Computed values

InAl₃As₃P (Amm2) by mBJ -> hole mass (harmonic mean over directions) 0.288 m_e
ZnCdVN₃ (Cm) by r²SCAN -> density 5.849 g/cm³, mean distance to the nearest neighbour 1.904 Å, lattice constant a 5.748 Å, lattice constant b 9.853 Å, lattice constant c 10.86 Å, β of the conventional cell 90.38 °
Fe (iron) (Fm-3m), AFM ↑↑↓↓ by PBEsol+SOC -> net moment 0.0 μB per atom [experiment: Fe (bcc, Im-3m): saturation moment per atom = 2.219 μB (extrapolated to 0 K)]
Cr₂FePt₉ (P4/mmm) by r2SCAN+rVV10 -> net moment 0.9 μB per atom
Hf₂InSi₂ (Immm) by SCAN (remark: doubtful: it includes the strain energy of another functional's geometry) -> energy of formation -0.4 eV per atom
Ca₂LaInS₄ (P2/m), (001) in-plane biaxial strain of -1.2% by PBEsol -> volume 24 Å³ per atom
V₅WRu₄ (P4/mmm) by HSE06 -> volume 13 Å³ per atom
C₁₃H₁₁Br₂N₂Sb (Cm), at 4 GPa by PBEsol -> static permittivity 6
Cr₄AgHgSe₈ (F-43m) by PBEsol (remark: without LO-TO splitting) -> top optical phonon 282 cm⁻¹
CaSn₃Zn₂O₆ (Cmm2) by rev-vdW-DF2 -> volume 18 Å³ per atom
LuZrInAl (P4mm) by PET-OMAD-S (machine-learned potential) -> lowest optical phonon at the zone centre (negative if imaginary) 88.09 cm⁻¹
LiIr₂AgO₆ (R3), uniaxial strain ε = -1% along [11-20] by MACE-MPA-0 (machine-learned potential) -> volume 11 Å³ per atom
D023 MnPd₃ (I4/mmm), (001) in-plane biaxial strain of -4.5% by SevenNet-0 (machine-learned potential) -> energy relative to the unstrained cell 22.85 meV/atom, mean in-plane stress, positive in tension -6.186 GPa
Cr₂Co₃Cu (P4/mmm) by PET-OMat-S (machine-learned potential) -> energy of formation 0.1 eV per atom
SnO₂ (stannic oxide) (P6₃/mmc) by HSE06@PBE -> calculated band gap 3.5 eV [experiment: SnO2 (P42/mnm): band gap = 3.6 eV (300 K, optical)]
Ba3Cr2O8 (R-3m) by HSE06 (remark: doubtful: the run may have ended in a false, metastable or unconverged electronic or spin state) -> largest spin moment on one atom 0.878 μB
MgTaCo₂ (Fm-3m) by PBEsol -> energy of formation -0.1 eV per atom
Mg₃As₂O₈ (Cmce) by PBEsol -> energy of formation -2.1 eV per atom [experiment: Mg3As2O8 (phase not stated): formation enthalpy = -3091.3 kJ/mol (298 K)]
Li₂ZnGeTe₄ (I-42m) by HSE06 -> density 4.662 g/cm³, mean distance to the nearest neighbour 2.640 Å, lattice constant a 6.056 Å, lattice constant c 12.87 Å, mean distance from the Te site to its 4 nearest neighbours 2.679 Å
cubic strontium nickel tungstate (Fm-3m) by PBEsol -> largest spin moment on one atom 1.606 μB [experiment: Sr2NiWO6 (tetragonal B-site ordered double perovskite, I4/m): ordered moment = 1.9 μB (for Ni, 1.5 K, neutron powder diffraction)]
Mn₅Si₃ (P6₃/mcm), (0001) in-plane biaxial strain of -0.5% by PBEsol -> volume 11 Å³ per atom [experiment: unstrained Mn5Si3 (P63/mcm): volume = 12.44 Å³/atom (diffraction)]
Cd₂Hg₂Se₃S (Pm) by HSE06 -> onset of strong absorption (10 per μm) 2.440 eV, reflectance at 589 nm 21.09 %, refractive index at 589 nm 2.663, extinction coefficient at 589 nm 0.284, refractive index at 193 nm 2.330, extinction coefficient at 193 nm 1.817
CaSn₂S₃ (P-3m1) by r²SCAN -> density 4.226 g/cm³, mean distance to the nearest neighbour 2.886 Å, lattice constant a 4.095 Å, lattice constant c 10.11 Å, mean distance from the S site to its 6 nearest neighbours 2.904 Å
FePt₂Ga (I4/mmm), uniaxial strain ε = -1% along [001] by OFR2 -> net moment 0.8 μB per atom
TiTaFeCo (F-43m), -2% biaxial strain in the (001) plane by PBEsol -> net moment 0.4 μB per atom
K4Sn4As2SbP (Cm), on the lattice of K4Pb4As2SbP by PBEsol -> hole mass (harmonic mean over directions) 0.369 m_e
PbTiSe₃ (Amm2) by MACE-MPA-0 (machine-learned potential) -> energy of formation -0.7 eV per atom
K₂PtBr₆ (potassium bromoplatinate) (P4/mnc), (001) in-plane biaxial strain of +2.25% by PBEsol -> volume 30 Å³ per atom [experiment: unstrained K2PtBr6 (Fm-3m): volume = 30.80 Å³/atom (diffraction)]
Ca₂Al₃Ga₅ (C222) by optPBE-vdW -> density of states within about 0.2 eV of the Fermi level 0.255 states/eV per atom
Al₂O₃ (aluminium oxide) (Pbca) by r²SCAN -> static permittivity 11 [experiment: Al2O3 (phase not stated): static permittivity = 9.4 (at 0.1 GHz)]
La₂PdZnO₆ (R-3) by PBEsol -> elastic constant C33 236.5 GPa, elastic constant C44 46.66 GPa, Poisson's ratio (Hill average) 0.360, longitudinal speed of sound in a polycrystal 5.640 km/s, transverse speed of sound in a polycrystal 2.635 km/s, elastic Debye temperature 384.1 K
C₁₀H₁₂O₈ (P-1), at 4 GPa by rVV10 (remark: doubtful: the cell isn't fully relaxed) -> volume 8 Å³ per atom [experiment: C10H12O8 (P-1) at ambient pressure: volume = 9.75 Å³/atom (110 K, diffraction)]